Computed values

AlB3N4 (#25) by PBE+D3(BJ) => conduction-band effective mass 0.85 m_e
AlGaAsSb (#156) by PBEsol => unit cell dimension a 4.174 Å, unit cell dimension c 6.887 Å, mass density 4.689 g/cm3, mean nearest-neighbour distance 2.521 Å
W2TaO8 (#38) by PBE => density of states N(E) averaged over approximately EF ± 0.4 eV 0.198 states/eV per atom
Zn3CdSSe3 (#160) by WC => calculated min. direct gap 1.070 eV
HfSi (hafnium monosilicide) (#65) by PBEsol => volume 16.9 Å^3/atom [experimental value: HfSi (Pnma): volume 16.97 Å³/atom (diffraction)]
Si2N2O (disilicon dinitride oxide) (#36), (010) biaxial strain, ε = -2.4% by PBE => volume 11.8 Å^3/atom [experimental value: unstrained Si2N2O (Cmc21): volume 11.70 Å³/atom (diffraction)]
CuNa2Br3 (#164) by PBE+D3(BJ) => conduction-band effective mass 0.28 m_e
antifluorite magnesium stannide (#225), at p = 1 GPa by CHGNet 0.3.0 (machine-learned potential) => lowest optical phonon frequency at Γ (imaginary shown as negative) 162.7 cm-1